Computed values

formula	space group	case	method	remark	result	experiment
Mo5S3Se7	Cm, #8	free-standing 2D crystal, 1-layer-thick film	rVV10	-	directionally averaged hole effective mass (harmonic mean) 0.659 m_e	-
MgPtPd4	Cmmm	-	PBEsol+DMFT	-	largest lasting magnetic moment of any d shell in the paramagnetic regime 0.059 Bohr magnetons; highest instantaneous on-site magnetic moment of the d electrons 0.653 Bohr magnetons; quasiparticle mass enhancement 1.071	-
Ag2CdO4	C2/c	Zn substituting for Cd, 1 in 4	GW (G0W0@PBEsol)	-	calculated largest energy gap near the Fermi level 1.722 eV; calculated energy separation between the highest filled and lowest empty states 1.722 eV	-
Zr3SSe5	P31m, #157	free-standing 2D crystal, 1-layer-thick film	rev-vdW-DF2	-	IP 5.86 eV	-
Pt4NiAg	P4/mmm, #123	(101) facet, 10.7 Å thick layer	HISS	doubtful: it includes the strain energy of another functional's geometry	surface energy 1.53 J/m^2	-
LuBiO3	Pnma, #62	(100) facet, 12.2 Å thick layer	GAM	doubtful: it includes the strain energy of another functional's geometry	surface energy 0.79 J/m^2	-
Sc2MnTeO8	Cmmm, #65	substitutional vanadium impurity at the Te site, 1 of 4 replaced	r²SCAN+rVV10	-	ΔE_sub -2.38 eV	-
LiP	P21/c, #14	(010) facet, 7.4 Å thick layer	r²SCAN	-	workfunction 4.37 eV	-
RuPt2CuAl8	P422, #89	neutral Ru antisite on the Pt site (Ru_Pt) (next to 8 Al and 2 Cu), supercell size: 24 atoms, reference: pure elements	r²SCAN-L	-	defect formation energy 0.61 eV	-
Cd4LaGd3Pd8	Pm-3m, #221	-	r²SCAN	-	DOS near EF (about ±0.4 eV) 0.511 states/eV per atom; spin polarisation near the Fermi level 3.20 %; maximum local spin moment 6.842 Bohr magnetons	-
Mn2FeAs	F-43m, #216	(110) facet, 6.0 Å thick layer	PBEsol	doubtful	average distance from each atom to its closest neighbor 2.382 angstrom; slab thickness d between the centres of the outermost atoms 4.295 angstrom; shortest interatomic distance 2.324 angstrom	-
Al5AsSb4	Imm2, #44	(100) facet, 6.4 Å thick layer	HSE12s+SOC	-	IP 5.39 eV	-
La3AlO6	Cmc21	P substituting for O (site 3 of 4), 1 in 24	PBEsol	-	ΔE_sub 6.55 eV	-
L12 CrPt3	Pm-3m, #221	-	HSE06	-	net magnetization 0.66 Bohr magnetons per atom	net moment = 0.63 μB/atom (from the magnetisation, on an annealed alloy)
θ-TaN	-	substitutional H impurity at the N site (H_N), 1 of 18 replaced	HSE06	-	DOS near EF (about ±0.4 eV) 0.171 states/eV per atom	-
CaHf2Ir2	I4/mmm	(100) surface, 4.4 Å film	PET-OMat-S (machine-learned potential)	-	surface energy 1.25 J/m^2	-
InAl4As3Sb2	Imm2, #44	(100) facet, 8.4 Å thick layer	HSE06	-	calculated minimum direct band gap 1.762 eV	-
CoPtNi3Al3	Pm	neutral Al vacancy (site 1 of 3), 24-atom cell, from the pure elements	optB88-vdW	doubtful: it includes the strain energy of another functional's geometry	defect formation energy 2.29 eV	-
MnCoSn4	-	thin film exposing the (100) face, thickness ≈ 10 Å, In substituted for the outermost Sn	PBEsol	-	workfunction 4.05 eV	-
InZnBr3	P1, #1	neutral Zn antisite on the In site (Zn_In) (site 2 of 2), supercell size: 30 atoms, reference: pure elements	r²SCAN	doubtful: it includes the strain energy of another functional's geometry	defect formation energy 1.45 eV	-
Ti2InS	R3m, #160	-	r²SCAN+D3(BJ)-ATM	-	DOS near EF (about ±0.4 eV) 0.711 states/eV per atom	-
NiAg2Cu5	R3m, #160	substitutional Li impurity at the Cu site (Li_Cu) (site 2 of 5), 5% Li doping	WC	-	DOS near EF (about ±0.4 eV) 0.471 states/eV per atom; spin polarisation near the Fermi level -11.52 %; maximum local spin moment 0.195 Bohr magnetons	-
CsOsNO3	Pnma, #62	(010) facet, 7.3 Å thick layer	HSE06	-	average distance from each atom to its closest neighbor 1.939 angstrom; slab thickness d between the centres of the outermost atoms 6.009 angstrom; shortest interatomic distance 1.669 angstrom	-
Fe10GaAl5	C2	-	HSE06	doubtful: the cell's symmetry or starting geometry may have kept it from a lower structure	DOS near EF (about ±0.4 eV) 0.359 states/eV per atom; spin polarisation near the Fermi level -38.56 %; maximum local spin moment 2.975 Bohr magnetons	-